Simulation summary

[r2SCAN+rVV10] antimony trioxide [P21/c]: magnetization M = 0.0 μB per atom
[DD-RSH-CAM with spin-orbit coupling] ThVN3 [R3c]: calculated electronic band gap = 1.9 eV
[r2SCAN+D3] SrCu2CdCl6 [P312]: average volume per atom = 25 Å³ per atom
[r2SCAN+rVV10] skippenite (Bi2TeSe2) [R-3m] (remark: without LO-TO splitting): maximum zone-center phonon frequency (no LO-TO splitting) = 171 1/cm [measured: highest zone-centre phonon 159 cm⁻¹ (rhombohedral tetradymite-type, 300 K, polarised micro-Raman)]
[Boltzmann equation in PET-MAD, on a structure that the potential relaxed and DFT didn't] LiReN2 [P63/mmc], temperature: 300: relative coherence contribution to the lattice thermal conductivity at 300 K (BTE, machine-learned potential) = 0.0 %, four-phonon scattering fraction for heat-carrying phonons at 300 K (BTE, MLIP) = 10 %, Λ50 at 300 K (phonon BTE, MLIP) = 42.9 nm
[r2SCAN meta-GGA] TiRh [Pnma]: heat of formation = -0.8 eV per atom [measured: TiRh (phase not stated): formation enthalpy -143 kJ/mol (calorimetry at 1400 K, high-temperature mixing calorimetry)]
[DFT (PBE)] Mg2BiI [R-3m]: average volume per atom = 37 Å³ per atom
[HSE06 hybrid DFT] Dy2MgO2Cl4 [P-3m1] (remark: 4f levels left out): calculated electronic band gap = 5.8 eV
[r2SCAN meta-GGA] Zr4TiTc4 [I4/mmm]: crystal density = 8.39 g/cm^3, cohesive energy (E_coh) = 6.20 eV per atom, electronic DOS g(EF) = 0.797 per eV per atom
[a thermal average over PBEsol's bands (fitted to HSE06's, with spin-orbit coupling)] CsAu3S2 [P-3m1], carriers: holes: HSE06 hole conductivity mass m*_cond = 0.561 m_e
[r2SCAN meta-GGA] CaHfMoH6 [F-43m]: heat of formation = -0.4 eV per atom
[r2SCAN meta-GGA] FeRhIr4 [Cmmm]: rms electron velocity at the Fermi level = 3.60 10⁵ m/s
[r2SCAN+rVV10, from the optical spectrum] PdTeSe [P-3m1]: plasma frequency of the conduction electrons = 5.17 eV
[a calculation of effective masses (r2SCAN on HSE06's structure, without spin-orbit coupling)] Cs2InSbCl6 [Fm-3m]: hole effective mass in the lightest direction = 0.13 m_e, mh* along the heaviest direction = 0.13 m_e, closest approach in energy of the next band to the lowest conduction band in the vicinity of the CBM = 0.00 eV, abs(Ec↑ − Ec↓) = 0.00 eV, absolute VBM offset between spin channels = 0.00 eV, r2SCAN mean effective mass m* of the heavier carrier type = 0.39 m_e
[r2SCAN meta-GGA] NaSrSn2 [Cmcm]: magnetization M = 0.0 μB per atom
[r2SCAN meta-GGA] Os4AlSi3 [Im-3m]: magnetization M = 0.0 μB per atom
[r2SCAN+rVV10] Lu3Ir [Pnma]: average volume per atom = 24 Å³ per atom
[r2SCAN+rVV10] CaMgGe [Pnma]: heat of formation = -0.7 eV per atom
[r2SCAN+rVV10] brannerite-type cadmium metavanadate [C2/m]: average volume per atom = 12 Å³ per atom [measured: volume 12.01 Å³/atom (diffraction)]
[r2SCAN meta-GGA] La3NpO8 [Cmc21]: crystal density = 7.29 g/cm^3, cohesive energy (E_coh) = 6.66 eV per atom
[r2SCAN meta-GGA] La3B2N3 [Cm]: maximum zone-center phonon frequency without the nonanalytic correction = 1055 1/cm, min. optical phonon freq. = 90 1/cm, RMS phonon frequency = 459 1/cm
[HSE06 hybrid DFT] Sr3Al2N4 [Pnna]: calculated min. direct gap = 3.08 eV
[DFT (PBEsol)] CaTbBiTe [P4/mmm]: heat of formation = -1.3 eV per atom
[r2SCAN meta-GGA] beta-MoGe2 [I4/mmm]: resistivity ρ at 300 K = 27 uOhm cm [measured: MoGe2 (phase not stated): resistivity 153 μΩ cm]
[DFT (PBE)] KPd3As4 [P6/mmm]: average volume per atom = 27 Å³ per atom
[r2SCAN meta-GGA] WGaAl4 [P6322]: heat of formation = -0.1 eV per atom
[DFT (PBEsol)] Hf3CN2 [Immm], wavelength: 800, thickness: 10: smallest eigenvalue of the plasma frequency tensor = 6.55 eV, second-highest principal plasma energy divided by the highest = 0.93, R(800 nm) = 90 %, plasmonic quality factor −ε1/ε2 at 800 nm = 4.33, L* = 80, redness (a*) = 8
[DFT (PBE)] ScPtSi [Pnma]: magnetization M = 0.0 μB per atom
[r2SCAN+rVV10] KTa3S6 [P-62m]: crystal density = 5.53 g/cm^3, E_compound − E_competing phases = -17 meV/atom, cohesive energy (E_coh) = 5.77 eV per atom, electronic DOS g(EF) = 0.44 per eV per atom
[r2SCAN meta-GGA] HfZrO4 [I41/a] (remark: without LO-TO splitting): maximum zone-center phonon frequency (no LO-TO splitting) = 712 1/cm
[r2SCAN meta-GGA] TiNb3W2O7 [Pmmm]: maximum local magnetic moment = 0.76 Bohr magnetons, net magnetization = 0.00 T, unsigned degree of spin polarisation at EF = 0.0 %, energy change from FM to the most stable non-FM ordering = -52 meV per magnetic atom
[r2SCAN meta-GGA] RbNaZn2P2 [Pmma]: static εr = 18